Task: estimate the r2SCAN result for the (001) facet of TaFe2Ru9Ga2Al4 in P-1.
Answer: work function 4.64 eV

Task: estimate the HSE06 result for CePd6O8 in Immm.
Answer: theoretical least direct gap 0.98 eV

Q: What does Boltzmann equation in PET-MAD, on a structure that the potential relaxed and DFT didn't give for Ca2BeN2 in I4/mmm (temperature: 300)?
A: The mean lattice thermal conductivity at 300 K by the Boltzmann equation in a learned potential is 14.14 W/(m K), the lattice thermal conductivity in its best direction at 300 K by the Boltzmann equation in a learned potential is 15.00 W/(m K), the lattice thermal conductivity in its worst direction at 300 K by the Boltzmann equation in a learned potential is 12.42 W/(m K), the ratio of the best direction's lattice thermal conductivity to the worst's at 300 K by the Boltzmann equation in a learned potential is 1.21, the mean lattice thermal conductivity with one isotope of each element at 300 K by the Boltzmann equation in a learned potential is 14.63 W/(m K) and the mean width of the phonons, as a share of their frequency, at 300 K by the Boltzmann equation in a learned potential is 1.26 %.

Q: What does r2SCAN give for the (001) facet of Pb3MoO6 in C2/c?
A: The surface energy is 0.12 J/m2.

Q: What does r2SCAN with the gap of HSE06, with independent particles give for ecandrewsite (ZnTiO3)?
A: The film's extinction coefficient k at 193 nm is 1.26 and the film's refractive index n at 193 nm is 2.16.

Q: What does r2SCAN give for Lu3AlO6 in Ia-3?
A: The volume is 12.5 Å³/atom.

Q: What does Boltzmann equation in PET-MAD, on a structure that the potential relaxed and DFT didn't give for ZnRh2O4 in Fd-3m (temperature: 300)?
A: The share of the lattice thermal conductivity that is tunnelling between modes at 300 K by the Boltzmann equation in a learned potential is 1.04 %, the share of the heat-carrying phonons' scattering that is by four-phonon collisions at 300 K by the Boltzmann equation in a learned potential is 6.8 %, the free path beyond which half of the heat is carried at 300 K by the Boltzmann equation in a learned potential is 146.1 nm, the lattice thermal conductivity along a at 300 K by the Boltzmann equation in a learned potential is 46.03 W/(m K), the lattice thermal conductivity along b at 300 K by the Boltzmann equation in a learned potential is 46.03 W/(m K) and the lattice thermal conductivity along c at 300 K by the Boltzmann equation in a learned potential is 46.03 W/(m K).

Q: What does r2SCAN give for the (11-20) surface of BaAg4Cd in P-6m2?
A: The work function is 3.64 eV.

Task: estimate the HSE06 result for Li2AgPO4 in Pmn2_1.
Answer: theoretical least direct gap 4.78 eV, density 4.06 g/cm³ and energy above competing phases 8 meV/atom

Q: What does r2SCAN give for InTaCl3 in R-3?
A: The volume is 26.6 Å³/atom.

Task: estimate the r2SCAN+rVV10 result for CsDySb2Te5 in Pnma.
Answer: energy of formation -0.80 eV/atom

Task: estimate the HSE06 result for rutile-type SiO2.
Answer: theoretical band gap 7.77 eV
Experimentally, SiO2 (P42/mnm) has an optical gap of 8.75 eV (single crystal, 290 K, optical absorption threshold).

Task: estimate the r2SCAN+U result for ZnNi4O5 in I4/m.
Answer: bulk modulus 209 GPa

Task: estimate the r2SCAN result for the (01-18) surface of SrLa3Al6Th4Si6O10 in R3m.
Answer: surface energy 0.96 J/m2

Q: What does Boltzmann equation in PBEsol give for TlPbTa3TeO10F2 in P212121 (temperature: 300)?
A: The mean lattice thermal conductivity at 300 K by the Boltzmann equation in PBEsol is 0.70 W/(m K), the lattice thermal conductivity in its worst direction at 300 K by the Boltzmann equation in PBEsol is 0.61 W/(m K), the ratio of the best direction's lattice thermal conductivity to the worst's at 300 K by the Boltzmann equation in PBEsol is 1.25, the mean width of the phonons, as a share of their frequency, at 300 K by the Boltzmann equation in PBEsol is 6.61 % and the share of the lattice thermal conductivity that is tunnelling between modes at 300 K by the Boltzmann equation in PBEsol is 81.74 %.

Q: What does PBEsol give for the (010) facet of Zr3NbN2 in Amm2?
A: The work function is 3.45 eV.

Task: estimate the r2SCAN+rVV10 result for the (31-1) facet of AgTe7 in C2.
Answer: surface energy 0.29 J/m2

Q: What does Boltzmann equation in r2SCAN, with Ga's mass set to 76.3 give for Ru5Os4Ga3Al3Si9 in P-1 (temperature: 300, mass of: Ga, mass: 76.3)?
A: The mean width of the phonons, as a share of their frequency, at 300 K by the Boltzmann equation in r2SCAN, with one element's mass changed is 1.08 %, the share of the lattice thermal conductivity that is tunnelling between modes at 300 K by the Boltzmann equation in r2SCAN, with one element's mass changed is 8.97 %, the share of the heat-carrying phonons' scattering that is by four-phonon collisions at 300 K by the Boltzmann equation in r2SCAN, with one element's mass changed is 5.2 % and the free path beyond which half of the heat is carried at 300 K by the Boltzmann equation in r2SCAN, with one element's mass changed is 69.7 nm.

Task: estimate the r2SCAN result for NdTiTaO6 in Pna2_1.
Answer: bulk modulus 188 GPa

Q: What does PBEsol give for the (01-15) facet of Zr3N2 in R-3m?
A: The surface energy is 1.67 J/m2.

Task: estimate the r2SCANh result for Cu2MnF6 in C2/m.
Answer: net moment 0.00 μB/atom

Task: estimate the r2SCAN result for La3B15H2 in I4/mmm.
Answer: theoretical band gap 0.00 eV

Task: estimate the r2SCAN+D4 result for Al4V2O11 in R32.
Answer: bulk modulus 78 GPa

Task: estimate the r2SCAN result for the (13-41) facet of BaFe3PtSb12 in R-3 (no spin) (remark: may be polar).
Answer: surface energy 0.99 J/m2

Task: estimate the r2SCAN+rVV10 result for the (0001) surface of KNbSe2 in P63/mmc.
Answer: work function 2.08 eV

Q: What does r2SCAN+rVV10 give for GeBrCl2 in C2/c?
A: The energy of formation is -0.68 eV/atom.

Q: What does r2SCAN's bands fitted to HSE06's (with spin-orbit coupling) give for CuZn2Au3Si2Te8 in P-4?
A: The band gap of the bands used, in HSE06 with spin-orbit coupling is 0.75 eV.

Task: estimate the r2SCAN result for the (112) facet of LiPd3H4 in I4/mmm.
Answer: work function 4.81 eV

Q: What does r2SCAN+rVV10, without spin-orbit coupling, averaged at 300 K, over all directions give for ScSnS3 in R-3?
A: The mean hole mass is 0.95 mₑ.

Task: estimate the optB86b-vdW result for Bi2Te3-type In2Te3 in R-3m.
Answer: energy of formation -0.25 eV/atom
Experimentally, In2Te3 (F-43m) has a formation enthalpy of -0.408 eV/atom (298 K).

Task: estimate the r2SCAN+U result for SrPbMnUO6 in Pc.
Answer: shear modulus 40 GPa and Young's modulus 107 GPa

Task: estimate the phonons alone in PBEsol, with the spins held in order, at 300 K result for tau-Co23B6.
Answer: phonon-limited resistivity at 300 K 25.00 μΩ cm and phonon-limited mean free path of electrons at 300 K 13.2 nm